Simulation summary

r2SCAN+rVV10 run on CaRhIn in Pnma finished: atomic volume = 21.5 Å^3/atom
PET-OMat-S (machine-learned potential) run on intermetallic ScNiGa in P-62m finished: atomic volume = 15.6 Å^3/atom
HSE06 run on Pd5Ag in C2/m finished: atomic volume = 15.4 Å^3/atom
SevenNet-l3i5 (machine-learned potential) run on NiAs-type vanadium monosulfide, at 5 GPa finished: atomic volume = 12.9 Å^3/atom [experimental value: VS (P63/mmc) at ambient pressure: volume 14.21 Å³/atom (diffraction)]
PBEsol run on BeCu4S5 (beryllium copper sulfide) in R3m, -0.5% biaxial strain in the (11-20) plane finished: atomic volume = 16.2 Å^3/atom
PET-OMat-S+D3(BJ) (machine-learned potential) run on C12H4Cl4S4 in P21/c, at 4 GPa finished: atomic volume = 12.2 Å^3/atom [experimental value: C12H4Cl4S4 (P21/c) at ambient pressure: volume 14.94 Å³/atom (123 K, diffraction)]
PET-OMat-S (machine-learned potential) run on AlCoF6 (aluminum cobalt fluoride) in R-3 finished: atomic volume = 11.9 Å^3/atom
r²SCAN run on intermetallic CdMg5 in P-62m finished: atomic volume = 21.7 Å^3/atom
HSE06 run on MgIn2Se2Te2 in C2 finished: atomic volume = 32.6 Å^3/atom
r²SCAN run on intermetallic MoRu4Co3 in Cmm2, at 1.5 GPa finished: atomic volume = 12.7 Å^3/atom
PBEsol run on BaSrNH in Cm, +2% biaxial strain in the (010) plane finished: atomic volume = 21.0 Å^3/atom
r2SCAN+rVV10 run on intermetallic MoNi3 in R-3m finished: atomic volume = 11.9 Å^3/atom [experimental value: MoNi3 (Pmmn): volume 11.90 Å³/atom (diffraction)]
MACE-MPA-0 (machine-learned potential) run on intermetallic La2Au6Al in P-3m1, -1.6% uniaxial strain along [0001] finished: atomic volume = 22.2 Å^3/atom
HSE06 run on CuFeBr2I2 in P1, -1% biaxial strain in the (010) plane finished: atomic volume = 36.4 Å^3/atom
BLYP run on FePt2Ni in I4/mmm finished: atomic volume = 14.5 Å^3/atom
MACE-MPA-0 (machine-learned potential) run on BaTiAs2O8 in P-3, +4.5% biaxial strain in the (0001) plane finished: atomic volume = 15.7 Å^3/atom
LAK run on CsZnH3 (cesium zinc hydride) in Pm-3m finished: atomic volume = 14.5 Å^3/atom
SevenNet-0+D3(BJ) (machine-learned potential) run on Bi2Se3 in C2/m, at 2 GPa finished: atomic volume = 25.9 Å^3/atom [experimental value: Bi2Se3 (R-3m) at ambient pressure: volume 28.38 Å³/atom (diffraction)]
r2SCAN+rVV10 run on ordered TaCoSi0.5Ge0.5 in Pm finished: atomic volume = 14.0 Å^3/atom
TM run on LaGeNbO6 in P-31c finished: atomic volume = 13.3 Å^3/atom
PET-OMAD-S (machine-learned potential) run on KLaTi2O6 (potassium lanthanum titanium oxide) in Amm2 finished: atomic volume = 12.0 Å^3/atom
PBEsol run on UFe3B2 (uranium iron boride) in P6/mmm, +3% biaxial strain in the (0001) plane finished: atomic volume = 10.7 Å^3/atom [experimental value: unstrained UFe3B2 (P6/mmm): volume 11.04 Å³/atom (diffraction)]
HSEsol run on gadolinium trifluoride (GdF3) in P63/m finished: atomic volume = 13.9 Å^3/atom
PBEsol run on Y4SnSiS2 in I-4m2 finished: atomic volume = 23.5 Å^3/atom